Computed values

We ran r2SCAN+D3(BJ) on Sn4S7Te [Pm] and found that its atomic volume is 24.4 Å3/atom.
When BeZn3S4 [P-4m2] is calculated with r2SCAN+D3(BJ), the atomic volume is 17.9 Å3/atom.
When Zn2CdO3 [Cmc21] is calculated with SevenNet-0+D3(BJ) (machine-learned potential), the atomic volume is 13.5 Å3/atom.
We ran HSE06 hybrid DFT on Zn5OSe4 [I-4m2] and found that its atomic volume is 20.3 Å3/atom.
We ran DFT (PBEsol) on barium magnesium arsenide (BaMg2As2) [C2/m] and found that its atomic volume is 26.4 Å3/atom.
We ran HSE06 hybrid DFT on Zn5CdS5Se [P3m1] and found that its atomic volume is 21.4 Å3/atom.
Experimentally, unstrained SrO (Fm-3m) has a volume of 17.01 Å³/atom (diffraction). We ran r2SCAN meta-GGA on rock-salt SrO [Fm-3m] (+1.6% biaxial strain in the (001) plane) and found that its atomic volume is 17.6 Å3/atom.
When intermetallic HfMoPt4 [Pmmm] is calculated with HSE06 hybrid DFT, the atomic volume is 15.8 Å3/atom.
We ran DFT-LDA on RbCs2PF6 [Fm-3m] and found that its atomic volume is 18.2 Å3/atom.
We ran rVV10 on H2AlBr5 [P1] and found that its atomic volume is 26.6 Å3/atom.
We ran DFT (PBEsol) on scandium indium nitride (ScIn2N3) [P-3m1] (-0.75% equibiaxial strain in (0001)) and found that its atomic volume is 11.9 Å3/atom.
We ran optB88-vdW on chalcopyrite SnZnSb2 and found that its atomic volume is 32.5 Å3/atom.
In experiments on PtB (P63/mmc), the volume is 9.91 Å³/atom (diffraction). When platinum boride (PtB) [Cmcm] is calculated with r2SCAN+rVV10, the atomic volume is 10.7 Å3/atom.
When intermetallic MnSn [P2_13] is calculated with r2SCAN meta-GGA, the atomic volume is 19.5 Å3/atom.
When magnesium zinc oxide (MgZn2O3) [I-4m2] (at p = 4 GPa) is calculated with PET-OMat-S (machine-learned potential), the atomic volume is 12.0 Å3/atom.
When In2Al5As6Bi [R3m] is calculated with DFT (PBEsol), the atomic volume is 25.3 Å3/atom.
When intermetallic Ti2Ta5Hf [I4/mmm] is calculated with r2SCAN meta-GGA, the atomic volume is 18.2 Å3/atom.
When Fr4ZnSb2 [R-3m] is calculated with PBEsol+SOC, the atomic volume is 52.0 Å3/atom.
We ran MACE-MPA-0 (machine-learned potential) on intermetallic LaZr3 [Cmmm] and found that its atomic volume is 25.5 Å3/atom.
When Cu2Sb (P4/nmm) is measured, the volume is 16.28 Å³/atom (diffraction). When copper antimonide (Cu2Sb) [P6_3/mmc] is calculated with DFT-LDA, the atomic volume is 15.9 Å3/atom.
We ran DFT (PBEsol) on VTa4MoC6 [P-3m1] and found that its atomic volume is 10.5 Å3/atom.
When PbSnGe2Te6 [P312] (+0.5% equibiaxial strain in (0001)) is calculated with rVV10, the atomic volume is 33.9 Å3/atom.
When AlIn4NSb4 [R3m] is calculated with HSE06 hybrid DFT, the atomic volume is 30.0 Å3/atom.
As measured, unstrained Ti (P63/mmc) has a volume of 17.66 Å³/atom (diffraction). We ran DFT (PBEsol) on α-Ti [P63/mmc] (+2.4% biaxial strain in the (10-10) plane) and found that its atomic volume is 17.2 Å3/atom.
We ran DFT-LDA on WSnS3Se [P3m1] and found that its atomic volume is 19.9 Å3/atom.
We ran rMS-RPBEl on AlInAu2Pt2Ti2 [P-4m2] and found that its atomic volume is 16.5 Å3/atom.
When ScAg2In4 [P4/mmm] is calculated with DFT (PBEsol), the atomic volume is 21.4 Å3/atom.
When cadmium nitride (CdN6) [C2] (ε_[100] = -1.2%, uniaxial) is calculated with SevenNet-l3i5+D3(BJ) (machine-learned potential), the atomic volume is 13.6 Å3/atom.
Experiment gives MgTe (P63mc) a volume of 32.42 Å³/atom (diffraction). When NiAs-type MgTe is calculated with DFT (PBEsol), the atomic volume is 25.8 Å3/atom.
When Na2FrAsO4 [I-42m] is calculated with r2SCAN+D3(BJ), the atomic volume is 17.0 Å3/atom.
We ran PET-MAD-S 1.6 (machine-learned potential) on K2SnSeTe [P21/m] and found that its atomic volume is 39.3 Å3/atom.
We ran r2SCAN meta-GGA on lanthanum yttrium vanadium oxide (LaYV2O8) [I-4] (-3% equibiaxial strain in (100)) and found that its atomic volume is 12.3 Å3/atom.